Experiment gives CrO2 (P42/mnm) a bulk modulus of 235 GPa (powder, high-pressure X-ray diffraction). According to r2SCAN+U, rutile-type CrO₂ has a normalized volume derivative of the magnetic moment, (V/M)(dM/dV) of 0.99 and an incompressibility K of 243 GPa.